compound; symmetry; system; functional; volume [Å³ per atom]; experiment
orthorhombic Ta2O5; No. 65; -2.4% uniaxial strain along [001]; DFT-PBE; 13.9; unstrained Ta2O5 (Pmmm): volume 12.73 Å³/atom (diffraction)